CuAu-type In₀.₅Ga₀.₅As
functional: PBEsol
a: 4.148 Å
unit-cell parameter c: 5.902 Å
D_calc: 5.469 g/cm³
mean NN distance: 2.513 Å

Au4N3Cl3 (C2), +2% uniaxial strain along [010]
functional: PBEsol
a: 11.83 Å
b lattice parameter: 5.718 Å
unit-cell parameter c: 6.815 Å
D_calc: 8.252 g/cm³
mean NN distance: 2.122 Å
shortest Cl–neighbor distance in the first coordination shell: 2.369 Å

orthorhombic Mo₂WTaSi₈ (Cmm2, No. 35), at 3 GPa
functional: PBEsol
a: 4.527 Å
b lattice parameter: 7.876 Å
unit-cell parameter c: 9.043 Å
D_calc: 8.049 g/cm³
mean NN distance: 2.599 Å
shortest Si–neighbor distance in the first coordination shell: 2.583 Å

trigonal ordered Cd₀.₅Zn₀.₅S₀.₇₅Se₀.₂₅ (P3m1, No. 156), +3.6% uniaxial strain along [1-100]
functional: PBEsol
a: 4.069 Å
unit-cell parameter c: 13.15 Å
D_calc: 4.794 g/cm³
mean NN distance: 2.409 Å
shortest Zn–neighbor distance in the first coordination shell: 2.319 Å
largest Zn–ligand distance in the first coordination shell: 2.444 Å

monoclinic ordered PdNiGe₀.₅Si₁.₅ (Pm, No. 6), -0.5% biaxial strain in the (001) plane
functional: PBE
a: 5.453 Å
b lattice parameter: 3.433 Å
unit-cell parameter c: 5.996 Å
D_calc: 7.207 g/cm³
mean NN distance: 2.357 Å
shortest Ge–neighbor distance in the first coordination shell: 2.419 Å

trigonal Al₂Ga₄N₃P₃ (P3m1, No. 156)
functional: PBEsol
a: 3.480 Å
unit-cell parameter c: 17.31 Å
D_calc: 4.279 g/cm³
mean NN distance: 2.062 Å
shortest Al–neighbor distance in the first coordination shell: 1.887 Å
largest Al–ligand distance in the first coordination shell: 2.064 Å

tetragonal ordered Hf₀.₅Zr₀.₅SiO₄ (I4̄m2, No. 119), -0.8% biaxial strain in the (001) plane
functional: PBE
a: 6.608 Å
unit-cell parameter c: 6.051 Å
D_calc: 5.705 g/cm³
mean NN distance: 1.718 Å
shortest Zr–neighbor distance in the first coordination shell: 2.129 Å
largest Zr–ligand distance in the first coordination shell: 2.293 Å

monoclinic AlSc₂YN₄ (P2/m, No. 10)
functional: LDA
a: 5.464 Å
b lattice parameter: 3.157 Å
unit-cell parameter c: 5.501 Å
D_calc: 4.872 g/cm³
mean NN distance: 2.196 Å
lattice parameter β (conventional cell): 109.9 deg

monoclinic VW₃Ta₂C₆ (Cm, No. 8), -3% biaxial strain in the (010) plane
functional: r2SCAN
a: 5.721 Å
b lattice parameter: 5.718 Å
unit-cell parameter c: 7.567 Å
D_calc: 14.16 g/cm³
mean NN distance: 2.163 Å
shortest V–neighbor distance in the first coordination shell: 2.131 Å

tetragonal perovskite HfSrO₃, +1.5% biaxial strain in the (001) plane
functional: PBE
a: 5.865 Å
unit-cell parameter c: 8.266 Å
D_calc: 7.336 g/cm³
mean NN distance: 2.204 Å
shortest O–neighbor distance in the first coordination shell: 2.067 Å
largest O–ligand distance in the first coordination shell: 2.110 Å
experiment: unstrained HfSrO3 (orthorhombic perovskite, Pnma): density 7.6 g/cm³

cubic PbCdLi₂ (F4̄3m, No. 216)
functional: r2SCAN
a: 6.907 Å
D_calc: 6.723 g/cm³
mean NN distance: 2.991 Å
experiment: a = 6.837 Å (diffraction)

orthorhombic ordered W₀.₅Mo₀.₅O₃ (Pmc2₁, No. 26), +0.5% biaxial strain in the (001) plane
functional: rev-vdW-DF2
a: 3.758 Å
b lattice parameter: 3.861 Å
unit-cell parameter c: 14.06 Å
D_calc: 6.115 g/cm³
mean NN distance: 1.789 Å
shortest O–neighbor distance in the first coordination shell: 1.678 Å

tetragonal HfCo₂O₄ (P4₁, No. 76)
functional: PBE+U
a: 6.202 Å
unit-cell parameter c: 8.679 Å

orthorhombic ordered GaP₀.₇₅Sb₀.₂₅ (Amm2, No. 38), +0.5% uniaxial strain along [100]
functional: PBE
a: 4.034 Å
b lattice parameter: 8.050 Å
unit-cell parameter c: 11.37 Å
D_calc: 4.439 g/cm³
mean NN distance: 2.422 Å
shortest P–neighbor distance in the first coordination shell: 2.370 Å

α-PbO2-type SnO₂ (Pbcn, No. 60)
functional: PBEsol
a: 4.747 Å
b lattice parameter: 5.757 Å
unit-cell parameter c: 5.254 Å
D_calc: 6.971 g/cm³
mean NN distance: 2.043 Å
experiment: a = 4.714, b = 5.727, c = 5.214 Å (powder, X-ray diffraction, on the paper's own axes); SnO2 (cassiterite, P42/mnm): density 7.02 g/cm³

orthorhombic ordered In₀.₇₅Al₀.₂₅P₀.₅As₀.₅ (Pmm2, No. 25), Pmm2 order
functional: r2SCAN
a: 4.155 Å
b lattice parameter: 8.352 Å
unit-cell parameter c: 5.893 Å
D_calc: 4.737 g/cm³
mean NN distance: 2.496 Å